{"formula": "trigonal TaCrAlC", "sg": "P-3m1", "case": "P = 15 GPa", "xc": "PET-OMat-S (machine-learned potential)", "volume [A^3/atom]": 12.0}
{"formula": "trigonal In4YSc3N8", "sg": "P3m1", "xc": "LDA", "average electron effective mass [m₀]": 0.20}
{"formula": "TiBiRu2O6", "sg": "R3", "xc": "PBEsol", "remark": "doubtful: it includes the strain energy of another functional's geometry", "E_form [eV atom⁻¹]": -1.41}
{"formula": "cubic CaZrO3", "xc": "PBE", "lowest Γ-point phonon frequency excluding acoustic modes (imaginary reported as negative) [cm^-1]": -167.9}
{"formula": "SnMgO2", "case": "nanosheet, uniaxial Δa/a0 = -1.5%, with a the shortest lattice vector", "xc": "r2SCAN", "remark": "doubtful", "valence band maximum below the vacuum level [eV]": 3.62}
{"formula": "Sc2Sb2SeS3Te2", "case": "sheet", "xc": "PBEsol", "mean NN distance [angstrom]": 2.664, "thickness excluding van der Waals radii [angstrom]": 6.809, "unit-cell edge length a [angstrom]": 7.905, "unit-cell edge length b [angstrom]": 13.69, "d_avg (Sc site to first-shell neighbours) [angstrom]": 2.684}
{"formula": "CdS", "sg": "P63mc", "case": "+1.5% uniaxial strain along [0001], other dimensions held", "xc": "MACE-MPA-0 (machine-learned potential)", "E_strain [meV atom⁻¹]": 1.552, "uniaxial tensile stress (negative in compression) [GPa]": 1.250}
{"formula": "hexagonal WC", "sg": "P-6m2", "observed": "C44 328 GPa (single crystal), Poisson's ratio 0.22 (hexagonal), longitudinal speed of sound 7.04 km/s (ceramic, hot-pressed, 2.8 wt% W2C, about 1% porosity), transverse speed of sound 4.18 km/s (ultrasonic), Debye temperature 617 K (from elastic constants, per gram-atom of alloy)", "xc": "PET-OMat-S (machine-learned potential)", "single-crystal elastic constant C44 [GPa]": 251.6, "Hill-averaged Poisson ratio": 0.216, "polycrystalline longitudinal sound velocity [km s⁻¹]": 6.886, "polycrystalline transverse sound velocity [km s⁻¹]": 4.146, "Debye temperature derived from elastic moduli [K]": 621.9}
{"formula": "tetragonal Fe5Co6Pt2Ni", "sg": "P4mm", "xc": "PET-OMat-S (machine-learned potential)", "Voigt–Reuss–Hill shear modulus [GPa]": 70.43, "isotropic Young's modulus in the Voigt–Reuss–Hill (VRH) scheme [GPa]": 187.2, "single-crystal elastic constant C11 [GPa]": 233.1, "single-crystal elastic constant C12 [GPa]": 148.2, "single-crystal elastic constant C13 [GPa]": 166.3, "single-crystal elastic constant C33 [GPa]": 215.6}
{"formula": "CuFe2S4", "sg": "Fd-3m", "case": "at 1.5 GPa", "xc": "AM05", "net magnetic moment μ [Bohr magnetons per atom]": 0.39}
{"formula": "orthorhombic Ag2CuSn", "sg": "Pmn2_1", "case": "ε_biax = -3.6% in the (001) plane", "xc": "LDA", "electronic density of states near the Fermi level (within about 0.2 eV) [states/eV per atom]": 0.256}
{"formula": "rhombohedral CdBr2", "sg": "R-3m", "case": "in the unit cell of CdCl2", "observed": "unstrained CdBr2 (R-3m): band gap 4.5 eV", "xc": "LDA", "calculated bandgap [eV]": 2.61}
{"formula": "SbO2", "sg": "P42/mnm", "xc": "PBE+D3", "remark": "doubtful: it includes the strain energy of another functional's geometry", "E − E(C2/c) [meV atom⁻¹]": 172.3}
{"formula": "wolframite InTaO4", "sg": "P2/c", "observed": "volume 11.98 Å³/atom (diffraction)", "xc": "CHGNet 0.3.0 (machine-learned potential)", "volume [A^3/atom]": 12.5}
{"formula": "MgRhP2", "sg": "R3m", "xc": "SevenNet-l3i5 (machine-learned potential)", "remark": "without LO-TO splitting", "highest Γ-point phonon frequency [cm^-1]": 348}
{"formula": "ZrTi3O8", "sg": "P-4m2", "case": "-3.6% biaxial strain in the (110) plane", "xc": "rev-vdW-DF2", "remark": "doubtful", "hole effective mass (harmonic mean over directions) [m₀]": 1.825}
{"formula": "tetragonal PbSnSeTe", "sg": "P4/mmm", "case": "uniaxial [110] strain of +1%", "xc": "PET-MAD-S 1.6 (machine-learned potential)", "E_strain [meV atom⁻¹]": 0.961, "uniaxial tensile stress (negative in compression) [GPa]": 0.985}
{"formula": "orthorhombic Pb2AsNbO6", "sg": "Pmm2", "xc": "PBEsol", "volume [A^3/atom]": 14.4}
{"formula": "rhombohedral GaBi", "sg": "R-3m", "xc": "WC", "remark": "doubtful: it includes the strain energy of another functional's geometry", "energy per atom referenced to the CsCl-type structure [meV atom⁻¹]": 48.96}
{"formula": "rock-salt TiN", "sg": "Fm-3m", "observed": "shear modulus 192 GPa (cubic), Young's modulus 343 GPa, C11 625 GPa (cubic), C12 165 GPa (cubic), C44 170 GPa (cubic), Poisson's ratio 0.19 (polycrystal, 298 K)", "xc": "GFN1-xTB (tight binding)", "Voigt–Reuss–Hill shear modulus [GPa]": 103.6, "isotropic Young's modulus in the Voigt–Reuss–Hill (VRH) scheme [GPa]": 271.4, "single-crystal elastic constant C11 [GPa]": 377.0, "single-crystal elastic constant C12 [GPa]": 167.8, "single-crystal elastic constant C44 [GPa]": 103.0, "Hill-averaged Poisson ratio": 0.309}
{"formula": "orthorhombic LuYAl2O6", "sg": "Imm2", "xc": "r2SCAN+D3(BJ)", "remark": "doubtful: it includes the strain energy of another functional's geometry", "E_form [eV atom⁻¹]": -3.65}
{"formula": "trigonal WHfS3Te", "sg": "P3m1", "xc": "r2SCAN+D3(BJ)", "unit-cell edge length a [angstrom]": 3.486, "c-axis lattice parameter [angstrom]": 12.42, "ρ_calc [g/cm3]": 7.443, "mean NN distance [angstrom]": 2.527, "minimum first-shell coordination distance d_min of Te [angstrom]": 2.858, "first-shell Te bond distance (max.) [angstrom]": 2.858}
{"formula": "trigonal Hf2S3Se", "sg": "P3m1", "xc": "LDA", "calculated bandgap [eV]": 0.37}
{"formula": "CrSbS3", "case": "nanosheet, +2.4% in-plane biaxial strain", "xc": "WC", "remark": "doubtful", "vacuum work function [eV]": 4.95}
{"formula": "rhombohedral Cd5Hg2S7", "sg": "R3m", "xc": "PET-OMat-S (machine-learned potential)", "incompressibility [GPa]": 52}
{"formula": "trigonal NbSnS2Se2", "sg": "P3m1", "case": "ε_biax = -0.8% in the (0001) plane", "xc": "rev-vdW-DF2", "calculated bandgap [eV]": 0.00}
{"formula": "orthorhombic Ti3ZrSi4", "sg": "Pmmm", "xc": "TPSS", "calculated bandgap [eV]": 0.00}
{"formula": "cubic RuTe2", "sg": "Pa-3", "case": "+3% (001) biaxial strain, out-of-plane dimension fixed", "xc": "PET-OMat-S (machine-learned potential)", "lowest Γ-point phonon frequency excluding acoustic modes (imaginary reported as negative) [cm^-1]": 86.23}
{"formula": "monoclinic AlB2N2P", "sg": "Cm", "case": "uniaxial [001] strain of -0.5%", "xc": "PBE+D3(BJ)", "average lateral strain [%]": -0.013}
{"formula": "orthorhombic Al4PSb3", "sg": "Pmm2", "xc": "PBE", "E_form [eV atom⁻¹]": -0.24}
{"formula": "CdGeNBi", "sg": "P3m1", "case": "at 2 GPa", "xc": "PBE", "unit-cell edge length a [angstrom]": 3.977, "c-axis lattice parameter [angstrom]": 6.816, "ρ_calc [g/cm3]": 7.258, "mean NN distance [angstrom]": 2.192, "avg. NN distance at the Bi site (4 neighbors) [angstrom]": 2.800}
{"formula": "orthorhombic ZrGeO4", "sg": "Cmmm", "observed": "ZrGeO4 (I41/a): volume 10.41 Å³/atom (diffraction)", "xc": "rigid-ion Morse (force field)", "volume [A^3/atom]": 11.1}